Benchmark for rock-salt MgS (Fm-3m)

Volume: lab: 17.61 Å³/atom (diffraction) | calculated: AFQMC 17.44 Å³/atom; r2SCAN0 17.46 Å³/atom; PBEsol+D3(BJ) 17.01 Å³/atom; rSCAN 17.55 Å³/atom; SevenNet-l3i5 (machine-learned potential) 17.86 Å³/atom; PBE0 17.55 Å³/atom; PET-OMAD-S (machine-learned potential) 17.35 Å³/atom; DFT (LDA) 17.09 Å³/atom; rev-vdW-DF2 17.56 Å³/atom; PBEsol, at 300 K with vibrations, on the crystal relaxed again in that 17.71 Å³/atom; DFT-PBE 17.86 Å³/atom; DFT-r2SCAN 17.53 Å³/atom; DFT-PBEsol 17.36 Å³/atom; r2SCANh 17.56 Å³/atom
Density: lab: 2.68 g/cm³ (cubic, theoretical density); 2.66 g/cm³ (NaCl type) | calculated: r2SCAN+U+rVV10 2.68 g/cm³; DFT-PBE 2.625 g/cm³; HSE06+D3 2.8 g/cm³; DFT-r2SCAN 2.66 g/cm³; DFT-HSE06 2.67 g/cm³; r2SCAN+rVV10 2.68 g/cm³; rev-vdW-DF2 2.667 g/cm³; DFT-PBEsol 2.696 g/cm³; HSEsol 2.71 g/cm³; r2SCANh 2.66 g/cm³